Within ωB97M-V//ωB97X-D3(BJ), the gas-phase DEA reaction C2H5Br + e⁻ → C2H5⁻ + Br (parent molecule: bromoethane) (remark: not checked against measurements) is found to have a thermochemical reaction threshold ΔE(0 K) of 3.15 eV. wurtzite AlN co-doped with Zn (8.33% of cation sites) and Ti (8.33% of cation sites) ((0001) film, -3% biaxial strain, one Al40Zn4Ti4N48 SQS, single-domain) was studied in DFT (r2SCAN) (remark: the same calculation in r2SCAN+rVV10 missed its lab check), where its d33,f (clamped film, out-of-plane) equals 2.51 pm/V. wurtzite AlN co-doped with Sr (8.33% of cation sites) and Sn (8.33% of cation sites) (fully relaxed, single Al40Sr4Sn4N48 SQS) was studied in r²SCAN+rVV10, where its mean basal-plane Born effective charge of N (⊥ c) equals -2.60 e and its Z*_33(N), mean, with axis 3 along c equals -2.74 e. Within DFT (r2SCAN), rock salt lanthanum monoselenide (r2SCAN-relaxed structure) (remark: without dispersion, so weakly bound layers or chains may lie too far apart) is found to have a G/A (ballistic) across (001) of 0.586 ×10¹⁵ S/m², a G/A (ballistic) across (110) of 0.615 ×10¹⁵ S/m² and a G/A (ballistic) across (111) of 0.626 ×10¹⁵ S/m². Within PBE0-D3(BJ)//ωB97X-D3(BJ), the gas-phase dissociative electron attachment e⁻ + Ni(EtCp) → Ni + EtCp⁻ (remark: not checked against measurements) is found to have a thermochemical reaction threshold ΔE(0 K) of 0.95 eV. Within scalar-relativistic r²SCAN, a neutral Li atom interacting with a neutral Cd atom in vacuum (lowest electronic state found, relative to the separated-atom limit) (remark: not checked against measurements) is found to have a V(r = 0.35 Å) of 849.4 eV, a V(r = 0.4 Å) of 598.2 eV, a V(r = 0.45 Å) of 433.5 eV, a V(r = 0.5 Å) of 322.9 eV, a V(r = 0.6 Å) of 191.8 eV and a V(r = 0.7 Å) of 120.1 eV. Within B3LYP-D4/C-PCM, the third transition state in the aqueous cleavage of the Si-N bond of Si(OPO(OH)2)(OH)2-NHSiH3 (a cluster model of nitride in phosphoric acid) by HF2⁻ (3 further explicit waters, etchant at 1 mol/L, associative path; at this point: Si-N breaks) is found to have a Si–N distance to the leaving group of 2.563 Å and a modulus of the imaginary frequency ω_i of 96 1/cm. An O atom (bonded to 3 In and 1 Ga at 1.99 to 2.58 Å) in amorphous In-Ga-Zn oxide (In:Ga:Zn = 2:2:1) (defect-free, quenched sample 5) was studied in LAK on r²SCAN geometries (remark: such values missed their lab check; a learned potential made the glass), where its ¹⁷O NMR quadrupolar coupling parameter C_Q equals 3.10 MHz. a parallel bilayer of CdI2-type PbCl2 on InSe in AbbA AbC stacking (sites lettered from the bottom, anions in capitals, strained to a common lattice) was studied in optB86b-vdW (remark: not checked against measurements), where its Δφ (electrostatic potential in vacuum, above minus below) equals 37.3 mV. RuF3 on Al-terminated RuAl(100) was studied in detailed balance with unit sticking on r²SCAN+rVV10//rev-vdW-DF2 (remark: the same calculation in rev-vdW-DF2 missed its lab check on binding energies; some starts fell apart, so it may be short-lived), where its base-10 logarithm of the desorption rate constant in s⁻¹ at 200 °C equals -47.1, its base-10 logarithm of the desorption rate constant in s⁻¹ at 300 °C equals -35.5 and its base-10 logarithm of the desorption rate constant in s⁻¹ at 400 °C equals -27.5. Within DFT (r2SCAN), interstitial Cu at the As core of the 90° Shockley partial in gallium monoarsenide (GaAs) (F-43m) (Burgers vector 1/6⟨112⟩, line along ⟨110⟩, glide plane (111), core structure: glide set, with the double-period reconstruction, one defect per 16.0 Å of line) (remark: not checked against measurements; includes the potential of a charged line, which depends on the cell) is found to have a core-site defect level (-1/-3) above bulk E_v of 0.48 eV. Within transition-state theory on ωB97M-V//r²SCAN+rVV10, the reaction O-[C4H12NSi]* + HfCl4 → O-HfCl3* + [C4H12NSi]Cl at a full inhibitor layer of bis(dimethylamino)dimethylsilane (bound by SiMe2(NMe2)2 + H* → SiC4H12N* + C2H7N; 1.8 per nm²), less one molecule per cell, on amorphous Al2O3 surface bearing 7.2 OH groups per nm² (A = 1.11 nm², P = 10 Pa) (remark: not checked against measurements; an unconfirmed saddle; one patch of a glass that a learned potential made; the slab has a lower form; with estimated vibrations) is found to have a log10 of the site-normalised net rate (s⁻¹) at 150 °C, parallel reactions not considered of -19.8, a log10 of the site-normalised net rate (s⁻¹) at 250 °C, parallel reactions not considered of -13.6 and a log10 of the site-normalised net rate (s⁻¹) at 350 °C, parallel reactions not considered of -9.3. the gas-phase dissociation benzotriazole → C6H4N3 (SMILES c1ccc2c(c1)[N]N=N2) + H was studied in ωB97M-V//ωB97X-D3(BJ) (remark: not checked against measurements), where its 0 K bond dissociation energy equals 4.46 eV. Within r²SCAN-D4//ωB97X-D3(BJ), gaseous 1,2,4,5-C6H2F4 (name: 1,2,4,5-tetrafluorobenzene) (remark: this method's mean absolute error is over its lab check's limit; the ion is at best metastable) is found to have an electron affinity E(optimized neutral) − E(optimized anion) of -0.12 eV. CsCu4Se3 (P4/mmm) was studied in DFT (r2SCAN), where its a equals 4.073 Å and its cell parameter along the c axis equals 10.180 Å. Experiment gives CsCu4Se3 (P4/mmm) a = 4.09, c = 10.07 Å. Within PBE0-D3(BJ)//ωB97X-D3(BJ), the gas-phase dissociation SiFCl2I → SiFCl2 + I (remark: not checked against measurements) is found to have a 0 K bond dissociation energy of 3.16 eV. A S-on-Al substitution (S_Al) in CsCl-type nickel monoaluminide was studied in RPBE (remark: not checked against measurements), where its V_rel equals 1.4 Å^3, its dE_f/dε for biaxial strain in the (001) plane, tension positive equals -9 meV/% and its slope of defect formation energy vs. axial tensile strain, uniaxial stress in the [100] direction equals -3 meV/%. An O atom (bonded to 4 Ga at 1.91 to 2.23 Å) in Ga2O3 in the amorphous state (defect-free, melt-quenched sample 3) was studied in HSE06 on r²SCAN geometries (remark: such values missed their lab check; a learned potential made the glass), where its ¹⁷O NMR quadrupolar coupling parameter C_Q equals 2.41 MHz. Within r²SCAN+rVV10//rev-vdW-DF2, SiBr on the Si-terminated C49-TiSi2(021) surface (a < c < b) (remark: the same calculation in rev-vdW-DF2 missed its lab check) is found to have a formation energy relative to SiH4(g), HBr(g) and H2(g) of -1.63 eV. Within LAK on r²SCAN geometries, an In atom (bonded to 6 O; 3.91 Å from the defect) at interstitial H (charge +1; as a hydroxyl; nearest metals In at 2.3 Å, In at 2.5 Å, In at 2.6 Å, Ga at 2.6 Å and In at 3.2 Å) in amorphous phase of In-Ga-Zn-O with 5:1:3 cation stoichiometry (remark: such values missed their lab check, which had only other elements; a learned potential made the glass) is found to have a C_Q(¹¹⁵In) of -101 MHz. Within ωB97M-V//ωB97X-D3(BJ), the gas-phase dissociative electron attachment e⁻ + Mo(NMe2)3 → Mo(NMe2)2 + NMe2⁻ (remark: not checked against measurements) is found to have a thermochemical reaction threshold ΔE(0 K) of 2.67 eV. The vacancy-Cl pair (v_Zr–Cl_O) in monoclinic zirconium(IV) oxide (P21/c) (defect charge -3, O site with CN = 3, host d(O–Zr) = 2.05–2.16 Å) was studied in DFT (r2SCAN) (remark: such values missed their lab check), where its mean initial-state O 1s binding energy shift of 2 atoms at 3.4 Å from the defect centre, relative to the pristine crystal equals -0.38 eV, its initial-state O 1s BE shift vs. pristine bulk (one atom, 3.5 Å from defect center) equals -0.46 eV, its initial-state O 1s BE shift vs. pristine bulk (one atom, 3.7 Å from defect center) equals -0.34 eV and its initial-state O 1s BE shift vs. pristine bulk (one atom, 3.8 Å from defect center) equals -0.33 eV. the insertion SiBr4(g) + SiCl2(g) → SiBr3SiBrCl2(g) was studied in ωB97M-V//ωB97X-D3(BJ), where its κ_Eckart (highest TS, 100 °C) equals 1, its κ_Eckart (highest TS, 200 °C) equals 1, its κ_Eckart (highest TS, 300 °C) equals 1 and its κ_Eckart (highest TS, 400 °C) equals 1. The reaction O-H* + benzaldehyde → O-(benzaldehyde·H)* on amorphous SiO2 surface bearing 4.1 OH groups per nm² (A = 1.45 nm², P = 10 Pa) was studied in transition-state theory on rev-vdW-DF2//r²SCAN+rVV10 (remark: this method missed its lab check on sticking probabilities; one patch of a glass that a learned potential made; the slab has a lower form), where its E_a(from adsorbed state, 250 °C) in the Arrhenius rate law equals 1.37 eV, its lg(k/s⁻¹) for the reaction starting from the adsorbed state, 250 °C equals -0.3, its log10 k_r (reverse reaction, k_r in s⁻¹) at 250 °C equals 5.4 and its log10 of the forward rate per site in s⁻¹ at 250 °C, ignoring the reverse reaction equals -3.4.